First-principles data

baddeleyite-type NbNO, uniaxially strained by +3% along [001] by vdW-DF-cx → calculated smallest direct gap 1.760 eV [measured: NbNO (P21/c): band gap = 2.1 eV (film)]
tungsten(IV) telluride (WTe₂) (R3m, no. 160) by rVV10 → calculated smallest direct gap 0.980 eV
S1 Te2 Y2, 2D slab, in the Bi₂Te₂S lattice by HSE06 hybrid DFT → calculated smallest direct gap 2.276 eV
stannite CZGeS by HSE06 hybrid DFT → calculated smallest direct gap 1.322 eV [measured: band gap = 2.25 eV (stannite, 300 K, direct)]
InB5N6 (P-62m) by PBE0 → calculated smallest direct gap 5.288 eV
rock-salt potassium fluoride, under 7.5 GPa pressure by HSE06@PBE → calculated smallest direct gap 9.234 eV [measured: KF (rocksalt, Fm-3m) at ambient pressure: band gap = 10.7 eV]
tetragonal zirconium(IV) oxide, [001] axis strained by +1%, remaining dimensions unchanged by HSE06@PBE → calculated smallest direct gap 6.208 eV [measured: ZrO2 (tetragonal, P42/nmc): smallest direct gap = 5.87 eV (film, nanostructure, 5 nm layers in Al2O3 nanolaminate, Al2O3 absorption subtracted, optical transmission and reflection)]
ScBN2 (R3m), on the lattice of AlBN2 by GW (G0W0@PBE) → calculated smallest direct gap 3.863 eV
wurtzite gallium monoarsenide, shear strain of +4.5% between the [112̄0] and [11̄00] directions by HSE06@PBE → calculated smallest direct gap 1.041 eV [measured: unstrained GaAs (F-43m): band gap = 1.4 eV (300 K)]
Al2 Ba1 Hf1 O6 (I4̄2m, no. 121) by r2SCAN meta-GGA → calculated smallest direct gap 3.795 eV
La2CdTiO6 (Fm-3m) by TPSS → calculated smallest direct gap 2.457 eV
Cd1 Mg1 O6 Sn2 (R3, no. 146), under biaxial strain of +1% in the (0001) plane, other dimensions fixed by HSE06@PBE → calculated smallest direct gap 3.299 eV
HfSSe (P2/m), +2.25% biaxial strain in the (100) plane by r2SCAN+rVV10 → calculated smallest direct gap 0.992 eV
bismuth scandium oxide (BiScO₃) (R3c, no. 161) by HSE06 hybrid DFT → calculated smallest direct gap 4.330 eV
strontium magnesium niobate (Sr₃MgNb₂O₉) (P3̄m1, no. 164), uniaxially strained by +1% along [112̄0] by SCAN → calculated smallest direct gap 3.363 eV
SbBiSeTe2, sheet by DFT (PBE) → calculated smallest direct gap 1.061 eV